Simulation summary

Crystal  Symmetry  Method  Result  measured
AsCrMn  P4/nmm  r2SCAN  largest atomic moment 3.94 μB; magnetisation 0.00 T; lead of parallel spins over the best other order -384.7 meV per magnetic atom  ordered moment = 3.14 μB (Cu2Sb type, for Mn, M(II) site, mainly Mn)
Al2CoSc  Cmcm  r2SCAN  volume 16 Å³/atom  -
Cs2Ni3Se4  Fmmm  r2SCAN  electronic permittivity by r2SCAN 7.04  -
Ba3CdAl2Si3  P-62m  r2SCAN  density 4.27 g/cm³; energy above competing phases -5 meV/atom; cohesive energy 3.62 eV/atom; states at Fermi level 0.37 per eV per atom  -
Rh3Si  Pnma  r2SCAN  density 10.48 g/cm³; energy above competing phases 33 meV/atom; cohesive energy 5.78 eV/atom; states at Fermi level 0.53 per eV per atom  -
Br2O5Sb4  P21/c  r2SCAN+rVV10  theoretical band gap 2.6 eV  band gap = 3.4 eV (powder, UV-vis absorption edge)
Cr2O7P2  C2/m  r2SCAN+U+rVV10  density 3.63 g/cm³; energy above competing phases 56 meV/atom  -
O6P2Sr5V2  P63/mmc  r2SCAN+U  volume 21 Å³/atom  -
Al2Ba  P63/mmc  r2SCAN  volume 26 Å³/atom  -
BrCsHgO  Cmcm  r2SCAN+rVV10  formation energy -1.2 eV/atom  -
LiN2Nb  I41/amd  r2SCAN+rVV10  volume 10 Å³/atom  -
pyrite-type N2Si  -  HSE06  theoretical least direct gap 7.32 eV  -